DFT results

Compound, Symmetry, System, Functional, Remark, Result, experimental value
cubic TiBaO3, -, (111) plane strained biaxially by -3%, DFT-PBEsol, -, calculated smallest direct gap 1.706 eV, "unstrained TiBaO3 (Pm-3m): band gap 3.41 eV (thermal gap from high-temperature equilibrium conductivity (above 600 C), conductivity minimum vs PO2)"
ScBiO3, #161, -, DFT-PBEsol, doubtful, hole mass (harmonic mean over directions) 1.983 m_e, -
α-PbO2-type SnO2, -, -, DFT-PBE, -, volume 12 Å³/atom, SnO2 (P42/mnm): volume 11.97 Å³/atom (diffraction)
Al3CuNi2, #99, uniaxially strained by +1.6% along [001], PW91, -, "density of states within about 0.2 eV of the Fermi level 0.350 states/eV per atom; energy relative to the unstrained cell 1.260 meV/atom; uniaxial stress, positive in tension 1.956 GPa", -
Al2CS, #160, uniaxially strained by -1% along [11-20], DFT (LDA), -, "energy relative to the unstrained cell 1.064 meV/atom; uniaxial stress, positive in tension -2.030 GPa", -
Ru4NbTa2Ti, #65, external pressure of 4 GPa, revPBE, -, density of states within about 0.2 eV of the Fermi level 0.898 states/eV per atom, -
FeBi2LuO6, #148, external pressure of 20 GPa, BLYP, -, net moment 0.1 μB/atom, -
GaInN2, #166, -, DFT-PBEsol, -, lattice constant a 3.138 Å; lattice constant c 15.45 Å; density 8.035 g/cm³; mean distance to the nearest neighbour 2.189 Å; shortest distance from Ga to its first shell of neighbours 2.154 Å; longest distance from Ga to its first shell of neighbours 2.154 Å, -